K2In2S3Te in C2, +1% biaxial strain in the (010) plane; HSE06; calculated band gap: 2.8 eV
Hg2Mg2S3Se in R3m, #160; r2SCAN; calculated band gap: 0.6 eV
NbCs3O8 in I-42m, #121; evGW@r²SCAN; calculated band gap: 6.8 eV
RbMnBi in P4/nmm; r²SCAN+rVV10; calculated band gap: 0.8 eV
W2Mo2Se3Te5 in Cm, at 2 GPa; HSE06; calculated band gap: 1.1 eV
FeSbP in Pmn2_1, #31; r2SCAN; calculated band gap: 0.0 eV
PbCoIrO6 in P-31m, #162; HSE06; calculated band gap: 0.0 eV
SO2 in Aea2, #41; HSE12s; calculated band gap: 4.7 eV
C8H12O4 in P-1, #2, pressure: 2 GPa; HSE06+D3(BJ); calculated band gap: 5.0 eV
Bi2Cu4InNi5 in Cm, #8, lattice parameters set to Ni5AgCu4Bi2 values; HSE06; calculated band gap: 0.0 eV
fcc Rn; HSE06+D3; calculated band gap: 6.1 eV
PuB12 in Fm-3m, +3% uniaxial strain along [001], other dimensions held; HSE12s; calculated band gap: 0.0 eV
AlPtCoTi in F-43m, #216; SCAN; calculated band gap: 0.0 eV
CsCl-type InTe, pressure: 1.5 GPa; HSE06; calculated band gap: 0.0 eV [experiment: InTe (tetragonal TlSe-type, I4/mcm) at ambient pressure: band gap 0.4 eV (77 K, scanning tunnelling spectroscopy)]
AuCl3 in P2_1/c, #14, pressure: 2 GPa; GW (G0W0 from r²SCAN); calculated band gap: 2.9 eV
Ti6C3S2 in C2/m, #12, +2% biaxial strain parallel to (100); HSE06; calculated band gap: 0.0 eV
AuCu3-type In3Tm; r2SCAN; calculated band gap: 0.0 eV [experiment: band gap 0 eV (metallic, no gap)]
Tl6Pd in P4/mmm, #123, lattice parameters set to PdIn6 values; TPSS; calculated band gap: 0.0 eV
SrP2PtO6 in R-3m; HSE06; calculated band gap: 2.4 eV
Ir2Nb5Ta in P-4m2, #115; HSE06; calculated band gap: 0.0 eV
SnTeS4 in P2/m, #10; GW (G0W0 from r²SCAN); calculated band gap: 1.4 eV
CFN in Pmmn; HSE06+D3; calculated band gap: 7.2 eV
Zn2Ru4HfGe in P4/mmm, #123; LDA; calculated band gap: 0.0 eV
TiZrSe2Te2 in P3m1, #156, pressure: 1.5 GPa; HSE06+D3(BJ); calculated band gap: 0.0 eV